First-principles data

We ran fully quasi-harmonic phonons in HSE06 (with r2SCAN's k-mesh correction) on LaYO2(O2) [Cm] and found that its mean linear thermal expansion at 300 K in the full quasi-harmonic approximation by HSE06 is 10.2 10⁻⁶/K. We ran DFT-r2SCAN on Ti3VC4 [Cmmm] and found that its spin polarisation of the current, negative for the minority spin is 0.00 %, its lowest plasma frequency of any direction is 4.52 eV, its highest plasma frequency of any direction is 4.94 eV, its resistivity times mean free path is 12.3 10⁻¹⁶ Ω m², its resistivity times mean free path, along the best axis is 11.5 10⁻¹⁶ Ω m² and its resistivity times mean free path, along the worst axis is 12.8 10⁻¹⁶ Ω m². When ZnO (P63mc) is measured, the thermal conductivity is 54 W/(m K) (single crystal, along c, 300 K). When ZnO (wurtzite, P63mc) is measured, the thermal conductivity is 60 W/(m K) (in the basal plane). We ran DFT-r2SCAN on zinc-blende ZnO and found that its lattice thermal conductivity along a at 300 K by the Boltzmann equation in r2SCAN is 53.11 W/(m K), its lattice thermal conductivity along b at 300 K by the Boltzmann equation in r2SCAN is 53.11 W/(m K), its lattice thermal conductivity along c at 300 K by the Boltzmann equation in r2SCAN is 53.11 W/(m K), its free path beyond which half of the heat is carried at 300 K by the Boltzmann equation in r2SCAN is 123.7 nm, its mean lattice thermal conductivity with one isotope of each element at 300 K by the Boltzmann equation in r2SCAN is 59.69 W/(m K) and its share of the heat-carrying phonons' scattering that is by four-phonon collisions at 300 K by the Boltzmann equation in r2SCAN is 13.6 %. When the (110) surface plane of fluorite-type PtSn2 [Fm-3m] is calculated with DFT-r2SCAN, the surface energy is 0.65 J/m². When La4Te7 [P-4b2] (temperature: 300) is calculated with r2SCAN+rVV10 (remark: without scattering by electrons; metallic, and in good metals electrons carry most of the heat; the lattice part leaves out scattering by electrons, so may be too high), the lattice thermal conductivity in its best direction at 300 K by the Boltzmann equation in r2SCAN is 2.16 W/(m K), the mean lattice thermal conductivity with one isotope of each element at 300 K by the Boltzmann equation in r2SCAN is 2.14 W/(m K), the lattice thermal conductivity along a at 300 K by the Boltzmann equation in r2SCAN is 2.16 W/(m K), the lattice thermal conductivity along b at 300 K by the Boltzmann equation in r2SCAN is 2.16 W/(m K) and the lattice thermal conductivity along c at 300 K by the Boltzmann equation in r2SCAN is 2.03 W/(m K). When the (11-20) surface plane of BaSn3O4 [P-62c] is calculated with DFT-r2SCAN, the surface energy is 0.45 J/m². When Hg3ZnTe4 [P-43m] is calculated with HSEsol, the calculated least direct gap is 0.45 eV, the calculated band gap with spin-orbit coupling is 0.14 eV, the density is 7.55 g/cm³ and the energy above competing phases is 7 meV/atom. We ran r2SCAN with independent particles and HSE06's gap, where absorption reaches 1 per μm on Ca2BiO2(AsO4) [Cmc2_1] (remark: 0.43 eV above the gap) and found that its photon energy at which absorption reaches 1 per μm is 4.97 eV. When Ir2SnSi [Pmmn] is calculated with r2SCAN, from the optical spectrum, the plasma energy of the free electrons is 5.49 eV. We ran DFT-r2SCAN on Cu2MgGeTe4 [I-42m] (remark: without LO-TO splitting) and found that its top optical phonon is 262 cm⁻¹. We ran r2SCAN+DMFT at 600 K with a fixed double counting on Hf2MnCo5B2 [P4/mbm] and found that its daylight transmittance of a metal's 10 nm film by DMFT is 18 %, its paramagnet's gap in DMFT's optics is 0.0 eV, its weight of the conductivity under 0.5 eV by DMFT, as a share of the bands' is 65 %, its absorption coefficient at 5000 nm by DMFT is 22.6 per μm, its reflectance at 5000 nm by DMFT is 78 % and its solar absorptance of a flat surface by DMFT is 41.9 %. When CdAlSbTe [R3m] is calculated with HSE06, of the electrons alone, at long wavelengths, the birefringence is 0.041 and the refractive index is 2.944. Experimentally, MnTiO3 (ilmenite, R-3) has a highest zone-centre phonon of 684 cm⁻¹ (ceramic, 300 K, Raman spectroscopy). When perovskite manganese titanate is calculated with harmonic phonons (r2SCAN+U, with PBEsol+U's Born charges), the lowest optical phonon at Γ (negative if imaginary) by r2SCAN+U is -72 cm⁻¹, the highest phonon at Γ without the LO shift by r2SCAN+U is 775 cm⁻¹, the lowest phonon among the waves that double the cell (negative if imaginary) by r2SCAN+U is 42 cm⁻¹, the most imaginary phonon (negative, or 0 if there is none) by r2SCAN+U is -72 cm⁻¹ and the top of the phonon spectrum by r2SCAN+U is 775 cm⁻¹. When Er2Mn2Si2C [C2/m] is calculated with r2SCAN+DMFT at 600 K with a fixed double counting, paramagnetic, from the conductivity under 0.5 eV, the plasma energy of the conductivity under 0.5 eV by DMFT is 3.12 eV. We ran r2SCAN, from the Fermi surface on Rb2Ta15O32 [R-3] and found that its mean plasma frequency is 0.39 eV. We ran r2SCAN+rVV10 on Ba2Mn2P2O [P63/mmc] and found that its volume is 22.5 Å³ per atom. We ran DFT-r2SCAN on BaAuZn2Ge [I4mm] and found that its bulk modulus is 64 GPa. We ran r2SCAN+rVV10 on Nb3Te2 [I4/mmm] and found that its mean linear thermal expansion at 300 K in the full quasi-harmonic approximation by r2SCAN is 10.3 10⁻⁶/K, its lowest thermal expansion in any direction at 300 K by r2SCAN is 8.0 10⁻⁶/K and its highest thermal expansion in any direction at 300 K by r2SCAN is 10.4 10⁻⁶/K. When ScCrTeO6 [P-31c] is calculated with DFT-r2SCAN, the lowest optical vibration at Γ is 121 cm⁻¹. We ran DFT-r2SCAN on BaY2MgO5 [Immm] and found that its lattice thermal conductivity in its best direction at 300 K by the Boltzmann equation in r2SCAN is 4.70 W/(m K). Experiment gives Zn2Ge3O8 (P4332) a density of 5.72 g/cm³ (ordered spinel, X-ray density). When Zn2Ge3O8 [P4_332] is calculated with DFT-HSE06, the calculated least direct gap is 4.64 eV, the calculated band gap with spin-orbit coupling is 4.60 eV, the density is 5.68 g/cm³ and the energy above competing phases is 7 meV/atom. When aluminum arsenide (temperature: 300, mass of: As, mass: 31.0) is calculated with Boltzmann equation in r2SCAN, with As's mass set to 31, the mean lattice thermal conductivity at 300 K by the Boltzmann equation in r2SCAN, with one element's mass changed is 90.53 W/(m K), the lattice thermal conductivity in its best direction at 300 K by the Boltzmann equation in r2SCAN, with one element's mass changed is 90.53 W/(m K), the lattice thermal conductivity in its worst direction at 300 K by the Boltzmann equation in r2SCAN, with one element's mass changed is 90.53 W/(m K), the ratio of the best direction's lattice thermal conductivity to the worst's at 300 K by the Boltzmann equation in r2SCAN, with one element's mass changed is 1.00, the mean lattice thermal conductivity with one isotope of each element at 300 K by the Boltzmann equation in r2SCAN, with one element's mass changed is 90.53 W/(m K) and the mean width of the phonons, as a share of their frequency, at 300 K by the Boltzmann equation in r2SCAN, with one element's mass changed is 0.30 %. We ran DFT-r2SCAN on the (310) surface plane of Pr5As4S [I4/m] and found that its surface energy is 0.67 J/m². When the (01-15) surface plane of barium orthovanadate [R-3m] is calculated with DFT-r2SCAN, the surface energy is 0.64 J/m². We ran derived from AMSET without the carriers' screening of phonons (r2SCAN's bands fitted to HSE06's, with spin-orbit coupling), and from the phonons' Boltzmann equation (r2SCAN+rVV10) on SnGeSe2 [Pmc2_1] and found that its peak figure of merit with holes at 600 K for the lattice scaled from 300 K is 0.475. When Ba3ZnTiWO9 [P6_3mc] is calculated with r2SCANh, the volume is 13.8 Å³ per atom. We ran DFT-r2SCAN on tetragonal strontium tungstate and found that its calculated least direct gap is 4.95 eV. We ran DFT-r2SCAN on Sn5Se7 [C2/m] and found that its free path beyond which half of the heat is carried at 300 K by the Boltzmann equation in r2SCAN is 5.8 nm, its share of the heat-carrying phonons' scattering that is by four-phonon collisions at 300 K by the Boltzmann equation in r2SCAN is 10.8 % and its rise in the lattice thermal conductivity in r2SCAN at 300 K with one isotope of each element is 0.6 %. When β-zinc phosphate [P2_1/c] is calculated with r2SCAN+rVV10, the net moment is 0.00 μB per atom. We ran DFT-r2SCAN on the (110) surface of L12 YPd3 [Pm-3m] and found that its surface energy is 1.63 J/m². Experiment gives Li2TiO3 (C2/c) a volume of 8.86 Å³/atom (diffraction). We ran DFT-HSE06 on beta-lithium metatitanate and found that its volume is 8.8 Å³ per atom. When Lu2ZrO5 [C2/c] is calculated with DFT-r2SCAN, the density is 7.84 g/cm³, the energy above competing phases is 68 meV/atom and the cohesive energy is 7.29 eV/atom.